Simulation summary

ordered Cd₀.₈Hg₀.₂S₀.₈Te₀.₂ (space group Cm, #8) by DFT (PBEsol) -> VRH shear modulus G 16.33 GPa, aggregate Young's modulus Y (VRH) 44.65 GPa, Poisson's ratio (Voigt–Reuss–Hill average) 0.367, v_L (polycrystal) 3.694 km s⁻¹, transverse sound velocity v_t of the polycrystalline aggregate 1.694 km s⁻¹, θ_D from elastic constants 190.8 K
NiIrCa₂O₆ (space group C2/m, #12) by DFT (PBEsol) -> near-Fermi-level density of states (DOS, window half-width ≈ 0.4 eV) 0.597 states/eV per atom, spin polarization around the Fermi energy -24.14 %, highest spin moment of any atom 0.621 μB
AgCs₃O (space group P6₃/mmc, #194) by r2SCAN meta-GGA -> volume 40.8 Å3/atom
NpN (space group Fm3̄m, #225), Hf dopant on a Np site (Hf_Np), 1 of 16 replaced by DFT (PBEsol) -> substitution energy E_sub -1.86 eV
InNbO4 (space group P2/c), La substituting for Nb, 1 in 4 by PET-OMat-S (machine-learned potential) -> substitution energy E_sub 3.21 eV
AlCuNiIr, (110)-oriented film, slab thickness of about 8 Å by r2SCAN meta-GGA -> near-Fermi-level density of states (DOS, window half-width ≈ 0.2 eV) 0.660 states/eV per atom
V5S8 (space group C2/m), Ag substituting for V (site 3 of 3), 1 in 10 by HSE06 hybrid DFT (remark: doubtful: the cells may be in different spin or electronic states, so their differences needn't come from the stated change) -> near-Fermi-level density of states (DOS, window half-width ≈ 0.4 eV) 0.071 states/eV per atom
GaAuCr₄C₂ (space group P6̄m2, #187), Se dopant on a C site (Se_C), 1 of 8 replaced by r2SCAN meta-GGA (remark: doubtful) -> a-axis length 3.014 Å, cell length c 12.80 Å, average of the 6 shortest interatomic distances from the doping site 2.326 Å, atomic volume change ΔΩ/Ω_0 11.18 %
anatase TiO2 (space group I41/amd) by r2SCAN meta-GGA -> volume 11.5 Å3/atom [lab value: volume 11.36 Å³/atom (diffraction)]
BiRhMg₂O₆ (space group R3, #146), neutral missing Bi atom (v_Bi), 40-site supercell by r2SCAN meta-GGA -> average displacement of first-nearest-neighbor atoms away from the defect site 0.116 Å, max. displacement of host atoms 0.297 Å
InLa₇ (space group Fm3̄m, #225), Ga dopant on an In site (Ga_In), 1 of 4 replaced by PET-MAD-S 1.6 (machine-learned potential) -> substitution energy E_sub 0.54 eV
La6Ir2PtNi (space group R3) by r2SCAN meta-GGA -> a-axis length 7.210 Å, cell length c 19.94 Å
La2Sc2Bi2P (space group I4/mmm), neutral La vacancy, 35-atom cell by DFT (PBEsol) -> near-Fermi-level density of states (DOS, window half-width ≈ 0.4 eV) 0.800 states/eV per atom
(100)-oriented PtFe₈ surface (space group I4/mmm, #139), 17.1 Å thick film by HSE06 hybrid DFT -> total magnetic moment per atom 2.66 μ_B/atom
(100)-oriented VTi₂O₆ surface (space group Pnnm, #58), 4.7 Å thick film by HSE06 hybrid DFT -> electron affinity (EA) 4.88 eV
Ti3Al7 (space group C2/m), (110) surface, 3.7 Å film by HSE06 hybrid DFT -> calculated bandgap 0.00 eV